DFT results

With r2SCAN+rVV10, we obtain for Cs2GaGdSe4 (Fddd) a largest atomic moment of 6.99 μB, a magnetisation of 0.19 T and a lead of parallel spins over the best other order of 0.0 meV per magnetic atom. With r²SCAN, we obtain for MnNbP (Pnma) a volume of 13.5 Å³/atom. Calculations on Cr(OH)2F·H2O (P21) with r2SCAN+U+rVV10 yield a binding energy of chains of 321 meV/Å and a binding energy of chains without the dispersion term of 231 meV/Å. With r²SCAN, we obtain for Rb3Cu8Se6 (C2/m) a density of 5.69 g/cm³, an energy above competing phases of 17 meV/atom, a cohesive energy of 3.41 eV/atom and a states at Fermi level of 0.32 per eV per atom. With r2SCAN+U, we obtain for Na2NiF4 (P21/c) a formation energy of -2.69 eV/atom. With r2SCAN+rVV10, we obtain for AuBr6CuNa2 (P1) a formation energy of -0.83 eV/atom. With HSE, we obtain for CsPdF3 (Pm-3m) a theoretical least direct gap of 3.98 eV and a density of 5.80 g/cm³. With r2SCAN+rVV10, we obtain for beta-BiCsS2 a net magnetic moment of 0.00 μB/atom. With TASK, we obtain for Li2SiO3 (Cmc21) a theoretical excess of the least direct gap over the band gap in TASK of 0.29 eV. With HSE, we obtain for As2CaLi2 (I4/mmm) a theoretical band gap of 0.00 eV. Calculations on CuS6 (C2) with GGA-PBE yield a theoretical least direct gap of 1.42 eV. With r2SCAN+rVV10, we obtain for AgRb2S4Ta (Fddd) a density of 4.21 g/cm³ and a cohesive energy of 4.39 eV/atom. With r²SCAN, we obtain for Fe4Mn8Y (Cm) a density of 6.72 g/cm³, an energy above competing phases of 58 meV/atom, a cohesive energy of 3.71 eV/atom and a states at Fermi level of 0.72 per eV per atom. Calculations on MgFeO2 (I41/a) with r2SCAN+U yield a density of 4.76 g/cm³ and an energy above competing phases of 16 meV/atom. With r2SCAN+rVV10, we obtain for PbCO3 (lead carbonate) (R3m) (remark: without LO-TO splitting) a highest zone-center phonon frequency of 1378 cm-1. As measured, PbCO3 (Pnma) has a highest zone-centre phonon of 1477 cm⁻¹ (298 K, Raman spectroscopy). With r²SCAN, we obtain for PtAgPb (Cmcm) a volume of 20.1 Å³/atom. Calculations on BiCuYb (P63mc) with r²SCAN yield a formation energy of -0.55 eV/atom. Calculations on Cr3O10V2 (P1) with r2SCAN+U yield a volume of 9.8 Å³/atom. Calculations on KB6 (Pm-3m) with GGA-PBE yield a shear modulus of 104.1 GPa and a Young's modulus of 248 GPa. Calculations on AsMnNaO7P (P1) (element: Na) with PBE+U yield a mean binding energy of the Na of 4.41 eV per atom, a mean voltage for removing all the Na of 4.41 V and a swelling with the Na, against the emptied crystal of 15.1 %. With r2SCAN+U, we obtain for CoMnO6Te2 (Cm) a largest atomic moment of 4.23 μB, a magnetisation of 0.00 T and a lead of parallel spins over the best other order of -3 meV per magnetic atom. Calculations on LaPBr (C2/m) with r2SCAN+rVV10 yield a volume of 29.1 Å³/atom. With r²SCAN, we obtain for Be5C4MgSi (R3m) a density of 2.65 g/cm³, an energy above competing phases of 135 meV/atom and a cohesive energy of 5.19 eV/atom. With r²SCAN, we obtain for AlCu4V (F-43m) a theoretical band gap of 0.00 eV.